First-principles data

Sn2GeTe3 in C2/m, monoclinic by r2SCAN => a 7.629 Å, b-axis length 4.405 Å, c lattice constant 10.83 Å, mass density 6.322 g/cc, average distance from each atom to its closest neighbor 3.096 Å, average distance from Ge to its 6 nearest neighbors 3.029 Å
ordered Rb0.5Na0.5H in P4/mmm, tetragonal, Cs at the Rb position (CsRb), 1 in 8 by r2SCAN => a 3.955 Å, c lattice constant 5.614 Å, average bond length at the dopant site (6 nearest neighbors) 2.888 Å, relative change in volume per atom 2.330 %
Ag4Mg3Li in Im-3m, cubic, Al at the Li position (AlLi), 1 in 4 by PBE => a 6.604 Å, average bond length at the dopant site (8 nearest neighbors) 2.815 Å, relative change in volume per atom -0.237 %
GaInSSe in P-6m2, hexagonal by PBE+D3(BJ) => a 3.804 Å, c lattice constant 16.25 Å
TiMoS3Te in P3m1, trigonal by PBE+D3(BJ) => a 3.252 Å, c lattice constant 12.59 Å
WMoO6 in Pm by rVV10 => a 3.876 Å, b-axis length 3.746 Å, c lattice constant 7.289 Å, mass density 6.063 g/cc, average distance from each atom to its closest neighbor 1.791 Å, average distance from Mo to its 5 nearest neighbors 1.908 Å
SnCdSb2 in I-42d, tetragonal, In at the Sn position (InSn), under +0.75% of biaxial strain in the (001) plane, 25% In by PBEsol => a 6.545 Å, average bond length at the dopant site (4 nearest neighbors) 2.813 Å, relative change in volume per atom -0.303 %
orthorhombic CuS in Cmcm by PBE => a 3.783 Å, b-axis length 6.642 Å, c lattice constant 16.43 Å, mass density 4.613 g/cc, average distance from each atom to its closest neighbor 2.202 Å, shortest interatomic distance 2.111 Å; vs expt.: a = 3.763, b = 6.568, c = 16.225 Å (8 K, diffraction, on the paper's own axes); CuS (covellite, P63/mmc): density 4.68 g/cm³ (specific gravity)
Sn3Si3C2Ge4 in Pmm2, As substituting for Ge (site 4 of 4), 12.5% As by r2SCAN => a 3.848 Å, b-axis length 3.868 Å, c lattice constant 16.23 Å, average bond length at the dopant site (4 nearest neighbors) 2.521 Å, relative change in volume per atom 0.444 %
ordered Ge0.25Si0.75 in P-4m2, tetragonal, Co at the Si position (CoSi) (next to 4 Si), 1 in 24 by PBEsol => a 3.873 Å, c lattice constant 5.431 Å, average bond length at the dopant site (4 nearest neighbors) 2.210 Å, relative change in volume per atom -1.292 %
ordered WS1.75Te0.25 in P3m1, trigonal, Cl at the S position (ClS) (site 2 of 7), 1 in 21 by PBE+D3(BJ) => a 3.194 Å, c lattice constant 24.74 Å, average bond length at the dopant site (3 nearest neighbors) 2.541 Å, relative change in volume per atom 0.363 %
hexagonal ZnSe, under +2% of biaxial strain in the (0001) plane by PBE => a 4.131 Å, c lattice constant 6.560 Å; vs expt.: unstrained ZnSe (wurtzite, P63mc): a = 4.003, c = 6.54 Å
SnPb2Se2Te in C2/m, Ga substituting for Sn, 1 in 5 by PBEsol => a 7.503 Å, b-axis length 13.05 Å, c lattice constant 4.335 Å, average bond length at the dopant site (6 nearest neighbors) 2.974 Å, relative change in volume per atom -0.651 %
LiPS3 in C2/m, monoclinic by PBE => a 11.30 Å, b-axis length 7.168 Å, c lattice constant 6.718 Å, mass density 2.027 g/cc, average distance from each atom to its closest neighbor 2.148 Å, conventional-cell β 126.2 °; vs expt.: a = 11.116, b = 7.007, c = 6.525 Å (powder diffraction, on the paper's own axes)
half-Heusler HfNiSn in F-43m, In substituting for Sn, 1 in 8 by PBE => a 6.122 Å, average bond length at the dopant site (4 nearest neighbors) 2.672 Å, relative change in volume per atom 0.341 %
In6TeSSe4 in Cm, monoclinic by PBE+D3(BJ) => a 11.85 Å, b-axis length 4.145 Å, c lattice constant 13.68 Å, mass density 6.148 g/cc, average distance from each atom to its closest neighbor 2.679 Å, conventional-cell β 110.5 °
ordered InAs0.5Sb0.5 in Cm, monoclinic by PBEsol => a 6.349 Å, b-axis length 5.684 Å, c lattice constant 6.287 Å, mass density 7.175 g/cc, average distance from each atom to its closest neighbor 2.803 Å, conventional-cell β 119.6 °
TiMoS2Se2 in P3m1, Bi substituting for Ti, 1 in 4 by PBE+D3(BJ) => a 3.331 Å, c lattice constant 12.36 Å, average bond length at the dopant site (6 nearest neighbors) 2.743 Å, relative change in volume per atom 4.321 %
TiO2 in C222_1, orthorhombic by PBE => a 5.938 Å, b-axis length 10.29 Å, c lattice constant 9.683 Å
AlGaMgO4 in Imma, orthorhombic by PBEsol => a 5.781 Å, b-axis length 5.859 Å, c lattice constant 8.256 Å
ordered PbS0.75Se0.25 in R-3m, rhombohedral, Au at the Pb position (AuPb) (next to 6 S), 25% Au by PBEsol => a 4.197 Å, c lattice constant 38.41 Å, average bond length at the dopant site (6 nearest neighbors) 2.750 Å, relative change in volume per atom -8.097 %
ordered Sn0.125Ge0.875 in I-42m, tetragonal, Mn at the Sn position (MnSn), 1 in 4 by PBE => a 5.875 Å, c lattice constant 11.57 Å, average bond length at the dopant site (4 nearest neighbors) 2.463 Å, relative change in volume per atom -1.615 %
zinc-blende InSb in F-43m, cubic by PBE => a 6.629 Å, mass density 5.394 g/cc, average distance from each atom to its closest neighbor 2.870 Å, shortest interatomic distance 2.870 Å; vs expt.: a = 6.47 Å (single crystal, 300 K), density 5.775 g/cm³ (298 K)
NbAsP in C2/m, monoclinic by PBEsol => a 9.144 Å, b-axis length 3.322 Å, c lattice constant 7.568 Å